Calculations on Nb substituting for Ta in TaB (space group Cmcm) (12.5% Nb) with OFR2 yield a density of states within about 0.4 eV of the Fermi level of 0.212 states/eV per atom.
With HSEsol, we obtain for Ga6AlN7 (space group #119) a computed widest gap near the Fermi level of 3.392 eV and a computed gap between filled and empty levels of 3.392 eV.
With r²SCAN-L, we obtain for PtNi2CuAl2 (space group #99) (remark: doubtful: it includes the strain energy of another functional's geometry) a formation energy of -0.4 eV per atom.
Calculations on a neutral Zr-on-Sn antisite in Zr5GaSn2 (space group C2/c) (32-atom cell, from the pure elements) with r2SCAN yield a formation energy of 2.4 eV.
With PBEsol, we obtain for the point defect Cd(Ga) in YPdGa2 (space group #63) (1 of 16 replaced) a density of states within about 0.4 eV of the Fermi level of 0.454 states/eV per atom.
With PBEsol, we obtain for Fe4PdPtB4 (space group #83) a net magnetic moment of 0.7 μB per atom.
With HSE06, we obtain for the (101) Sr2YCu3O6 surface (space group #123) (7.1 Å slab) a work function of 3.6 eV.
With HSE06, we obtain for the (110) NbRh4Al5 surface (space group #123) (6.3 Å slab) a computed band gap of 0.0 eV.
With MACE-MPA-0 (machine-learned potential), we obtain for the neutral point defect Cl(i) in KLiPdCl6 (space group #149) (27-atom cell, μi = μi(pure element)) a formation energy of 0.2 eV.
With PBEsol, we obtain for CaNiAgGe (space group #129) a bulk modulus of 58 GPa.
With r2SCAN, we obtain for the neutral point defect Vac(Al) (site 2 of 3) in Ba2ZnGa3Al4 (space group #115) (supercell size: 30 atoms) a density of states within about 0.4 eV of the Fermi level of 0.298 states/eV per atom.
With r2SCAN, we obtain for Li2TlSbBr6 (space group #148) a lattice constant a of 6.938 Å and a lattice constant c of 23.79 Å.
Calculations on the (100) Ra2PdO3 surface (space group #71) (7.9 Å slab) with PBEsol yield a density of states within about 0.2 eV of the Fermi level of 0.242 states/eV per atom.
Calculations on MnNiSe3 (space group #148) with MACE-MPA-0 (machine-learned potential) (remark: not the ground state) yield a bulk modulus of 44 GPa.
Calculations on the (001) Au2Ga5 surface (space group #15) (4.9 Å slab) with HSE06 (remark: doubtful) yield a density of states within about 0.2 eV of the Fermi level of 0.354 states/eV per atom.
With DD-PBE0, we obtain for the neutral point defect Vac(Th) (6-fold site) in trithorium tetranitride (space group #166) (supercell size: 28 atoms) (remark: doubtful: the moment doesn't fit the electron count, so bands are partly filled on this k-mesh) a computed widest gap near the Fermi level of 1.706 eV, a computed gap between filled and empty levels of 0.000 eV, a net spin moment of the cell of 1.251 μB and a largest spin moment on one atom of 0.079 μB. In the lab, undoped Th3N4 (R-3m) shows a band gap of 1.7 eV.
Calculations on W2MoN3 (space group #187) with PBEsol yield a density of states within about 0.2 eV of the Fermi level of 0.526 states/eV per atom, a shear modulus (Hill average) of 171.0 GPa, a Young's modulus (Hill average) of 448.0 GPa, an elastic constant C11 of 671.7 GPa, an elastic constant C12 of 208.2 GPa and an elastic constant C13 of 263.7 GPa.
Calculations on Sc3P2 (space group Pnma) with r2SCAN yield a density of states within about 0.4 eV of the Fermi level of 0.675 states/eV per atom.
With Stillinger-Weber (force field), we obtain for Zn3Cd5S8 (space group #6) a shear modulus (Hill average) of 35.01 GPa, a Young's modulus (Hill average) of 89.56 GPa, a highest zone-centre vibration of the computed cell of 442.6 cm⁻¹, an energy of mixing from CdS and ZnS in the R3m structure of 18.66 meV/atom, a Poisson's ratio (Hill average) of 0.279 and a longitudinal speed of sound in a polycrystal of 4.976 km/s.
With r2SCAN, we obtain for the (001) surface of La2Au (space group Pnma) (9.4 Å film) a work function of 2.5 eV.
Calculations on the (100) KNa2VO4 surface (space group #121) (5.7 Å slab) with r2SCAN yield a surface energy of 0.5 J/m².
With HSE06, we obtain for Cu3Sn (space group #139) a computed band gap of 0.0 eV. Measurements on Cu3Sn (Cmcm) find a band gap of 0 eV (metallic, no gap).
With LDA, we obtain for the point defect Zn(Al) (6-fold site) in a sheet of aluminium sulphide (1 of 8 replaced) (remark: doubtful) an electron affinity of 6.6 eV.
Calculations on CoNi2Cu (space group #123) with EAM (force field) yield a shear modulus (Hill average) of 74.19 GPa, a Young's modulus (Hill average) of 192.9 GPa, an elastic constant C11 of 287.3 GPa, an elastic constant C12 of 65.32 GPa, an elastic constant C13 of 132.4 GPa and an elastic constant C33 of 212.8 GPa.